Formula  Symmetry  Case  Functional  Result  experiment
Li₂YScGe₂  P4̄m2  -  r2SCAN meta-GGA  net magnetization 0.00 μ_B/atom  -
CrBO₃  R3̄c  temperature: 300  Boltzmann equation in r2SCAN  mean fractional phonon linewidth at T = 300 K from r²SCAN Boltzmann transport calculations 0.58 %; coherence fraction κC/(κP + κC) at 300 K from r2SCAN BTE calculations 0.79 %  -
Ca₂Cu₃Zn₁₄(213̄1) surface  R3̄m  -  r2SCAN meta-GGA  surface energy per unit area 1.20 J/m2  -
Ba2O  P4/nmm  -  r2SCAN, with independent particles  imaginary part of the film's refractive index at 365 nm 0.64; film RI at 365 nm 0.94  -
Li₂TlAl  F4̄3m  -  r2SCAN meta-GGA  bulk modulus K 41 GPa  -
cinnabar HgTe  P3₁21  carriers: holes, per-atom: 0.1  r2SCAN meta-GGA  SC transition temperature (r2SCAN, hole-doped, 0.1 h⁺/atom) 0.0 K; superconducting Tc from an anisotropic r2SCAN calculation at a hole concentration of 0.1 per atom 0.0 K; r2SCAN λep at a hole doping of 0.1 h⁺/atom 0.34; Allen–Dynes log-average phonon frequency (0.1 holes/atom, r2SCAN) 4.8 meV  -
orthorhombic AgSCN  -  -  r2SCAN meta-GGA  formation energy from the elements 0.22 eV atom⁻¹  AgSCN (C2/c): formation enthalpy = 88 kJ/mol, or 0.228 eV/atom (298 K)
wurtzite ZnO  P6₃mc  -  DD-r2SCANH with spin-orbit coupling  calculated E_gap 3.32 eV  band gap = 3.34 eV